Simulation summary

Within MACE-MPA-0 (machine-learned potential), Mg3MoO6 [#146] is found to have a volume of 11.0 Å³ per atom.
Within EAM (force field), Ag5Cu3 [#107] (uniaxial [100] strain of -3%, laterally clamped) is found to have an E(ε) − E(0) of 7.664 meV/atom and a σ (uniaxial, tension positive) of -5.648 GPa.
Within N12, AuCuIn2Bi4 [#156] (biaxially strained by -0.5% in the (0001) plane) is found to have a DOS within ~0.2 eV of EF of 0.488 states/eV per atom.
Within DFT (LDA), Ta2HfC [P63/mmc] (at 15 GPa) is found to have a DOS within ~0.2 eV of EF of 0.850 states/eV per atom.
Mg2MoO4 [#15] was studied in DFT-r2SCAN, where its mean bond length between the Mg site and its 5 nearest neighbours equals 2.130 Å.
Within rigid-ion Morse (force field), barium orthostannate [#70] is found to have a volume of 20.8 Å³ per atom. Experiment gives Ba2SnO4 (I4/mmm) a volume of 16.17 Å³/atom (diffraction).
Ni9GeSb2 [#123] was studied in MVS, where its theoretical bandgap energy equals 0.00 eV.
Ta3W2Nb3 [#44] (under 8 GPa) was studied in DFT-PBEsol, where its DOS within ~0.2 eV of EF equals 0.983 states/eV per atom.
C16H10ZnN4O2 [#2] (under 6 GPa) was studied in rVV10, where its theoretical minimum direct band gap equals 2.085 eV.
CaHgZnSi2 [#119] was studied in DFT-PBEsol, where its volume equals 19.4 Å³ per atom.
PbH3BrClF [Pnma] was studied in r²SCAN+D3(BJ), where its theoretical bandgap energy equals 2.95 eV.
Ba2PbMnO6 [P-3m1] (spins parallel) was studied in optPBE-vdW, where its maximum site-projected spin moment equals 2.735 μB.
Within rev-vdW-DF2, delafossite PdCoO2 [#166] (+4.5% [1-100]/[0001] shear strain) is found to have a DOS within ~0.2 eV of EF of 0.185 states/eV per atom, an avg. Fermi velocity vF of 4.724 10⁵ m/s, an E(ε) − E(0) of 3.792 meV/atom and a shear stress σs of 2.659 GPa.
Within r²SCAN+D3(BJ), PSeCl [#11] (remark: doubtful: it relaxed to a cell whose proportions differ from the given one's by over 8%) is found to have a volume of 22.8 Å³ per atom.
TiWNi2Al4 [#25] was studied in DFT-PBEsol, where its theoretical bandgap energy equals 0.00 eV.
Within mBEEF, Al3BNP3 [Cm] (-2% biaxial strain in the (010) plane) is found to have a lowest photon energy hν with α ≥ 10 μm⁻¹ of 3.089 eV, a reflectance at 589 nm of 26.97 %, an optical constant n at 589 nm of 3.157, a k (589 nm) of 0.102, an optical constant n at 193 nm of 2.221 and a k (193 nm) of 2.748.